DFT results

At the DFT (PBEsol) level, Al3 As4 In2 P1 (space group I-4m2, tetragonal) (pressure: 6 GPa) (remark: doubtful) shows an average high-frequency dielectric constant of 10.29 and an isotropically averaged refractive index n(λ → ∞) of 3.209.

At the HSE06 hybrid DFT level, HfFe5 (space group F-43m) (at 5 GPa) (remark: without LO-TO splitting) shows a top zone-centre optical mode of 409 cm-1.

At the MACE-MPA-0 (machine-learned potential) level, Ba4NaCuO6 (barium sodium copper oxide) (space group C2/m, monoclinic) shows a K0 of 67 GPa.

At the r2SCAN meta-GGA level, the Ru-Zn compound Ru3Zn (space group P4/mmm, tetragonal) (fixed Co3Zn cell) shows a computed bandgap energy of 0.00 eV.

According to MACE-MPA-0 (machine-learned potential), the Au-Pd compound Au5Pd (space group P4/mmm, tetragonal) has a min. optical phonon freq. at Γ (imag. as negative) of 38.27 cm-1.

According to DFT-LDA, L12 CrPt3 (space group Pm-3m, cubic) has a min. optical phonon freq. at Γ (imag. as negative) of 126.6 cm-1.

According to PET-OMAD-S (machine-learned potential), α-quartz GeO2 (space group P3221) has a K0 of 36 GPa. Experiment gives GeO2 (P3221) a bulk modulus of 30.5 GPa (quartz).

At the r2SCAN+rVV10 level, FrRuF6 (space group R-3m) (remark: doubtful) shows a mh* (harmonic average over directions) of 7.857 m_0.

According to LDA+SOC, TaVN2 (tantalum vanadium nitride) (space group Pmm2, orthorhombic) has an electronic density of states near the Fermi level (within about 0.2 eV) of 0.109 states/eV per atom.

According to optB88-vdW, the Zr-Ag-Al compound ZrAgAl2 (space group P4/mmm, tetragonal) has an atomic volume of 18.1 Å3/atom.

According to BEEF-vdW, W2IrNi (space group Pmm2) (+1.5% uniaxial strain along [100]) has an electronic density of states near the Fermi level (within about 0.2 eV) of 0.675 states/eV per atom, a mean magnitude of the group velocity on the Fermi surface of 4.118 10⁵ m/s, a total energy per atom referenced to zero strain of 4.061 meV atom⁻¹ and a uniaxial stress (tension positive) of 6.224 GPa.

According to DFT (PBEsol), the Y-Ag-Cd compound Y4AgCd (space group P4/mmm, tetragonal) has a c33 of 66.13 GPa, a c44 of 34.64 GPa, a direction-averaged Drude plasma frequency of 2.868 eV, a ħω_p,ab of 3.342 eV, an intraband plasma frequency ωp (E ∥ c) of 1.524 eV and a directionally averaged resistivity–mean free path product of 15.26 10⁻¹⁶ Ω m².

According to r2SCAN meta-GGA, 1T-TiSe2 (under uniaxial strain of -2.4% in the [1-100] direction) has a computed bandgap energy of 0.00 eV. When unstrained TiSe2 (1T, normal state (1x1x1), P-3m1) is measured, the band gap is 0.08 eV (300 K, ARPES).

At the HISS level, Ta2Si (space group P-3m1) (-2% biaxial strain in the (10-10) plane) shows an electronic density of states near the Fermi level (within about 0.2 eV) of 0.224 states/eV per atom, a mean magnitude of the group velocity on the Fermi surface of 5.657 10⁵ m/s, a total energy per atom referenced to zero strain of 5.655 meV atom⁻¹ and a mean biaxial stress (tension positive) of -3.212 GPa.

According to DFT (PBEsol), ZrTi (space group P-6m2) (3 + 3 superlattice) has a density of 5.902 g/cc, a nearest-neighbor distance averaged over all atoms of 2.916 Å, a cell parameter a of 3.038 Å, a unit-cell parameter c of 14.69 Å, a mean separation ⟨d⟩ between titanium and its 12 closest neighbors of 2.959 Å and a mean separation ⟨d⟩ between zirconium and its 12 closest neighbors of 3.093 Å.

According to r2SCAN meta-GGA, BaAuSn3 (space group I4mm) has an out-of-plane (c-axis) ρλ product of 81.70 10⁻¹⁶ Ω m².

According to HISS, the Ru-Ag compound RuAg3 (space group P-6m2, hexagonal) (fixed RuRh3 cell) has an electronic density of states near the Fermi level (within about 0.2 eV) of 0.326 states/eV per atom and a DOS spin polarization near EF of -22.56 %.

At the MACE-MPA-0 (machine-learned potential) level, As1 Ca2 Cu2 Sb1 (space group P-6m2, hexagonal) (under biaxial strain of +2.4% in the (10-10) plane) shows an atomic volume of 22.8 Å3/atom.

According to r2SCAN meta-GGA, BaMgCu2P2 (barium magnesium copper phosphide) (space group P-3m1, trigonal) (under biaxial strain of +0.5% in the (11-20) plane) has an electronic density of states near the Fermi level (within about 0.2 eV) of 0.085 states/eV per atom, a total energy per atom referenced to zero strain of 0.462 meV atom⁻¹ and a mean biaxial stress (tension positive) of 0.771 GPa.

According to r2SCAN+rVV10, Pt1 S3 Se3 Sn2 (space group Cm, monoclinic) (pressure: 2 GPa) has an atomic volume of 21.9 Å3/atom.

At the EAM (force field) level, the Mo-Cu compound Mo3Cu (space group P2/m, monoclinic) (fixed Mo3Ag cell) (remark: without LO-TO splitting) shows a top zone-centre optical mode of 244 cm-1.

At the PET-OMAD-S (machine-learned potential) level, the Ta-Ni compound TaNi3 (space group Pm-3n, cubic) shows an atomic volume of 12.2 Å3/atom. In experiments on TaNi3 (Pmmn), the volume is 12.34 Å³/atom (diffraction).

At the r2SCAN+rVV10 level, the Ni-Au-Cu compound NiAu2Cu (space group Pmmm, orthorhombic) shows a ΔHf of 0.04 eV per atom.

According to DFT (PBEsol), O1 P1 Y1 Zn1 (space group R-3m, rhombohedral) (remark: without LO-TO splitting) has a top zone-centre optical mode of 459 cm-1.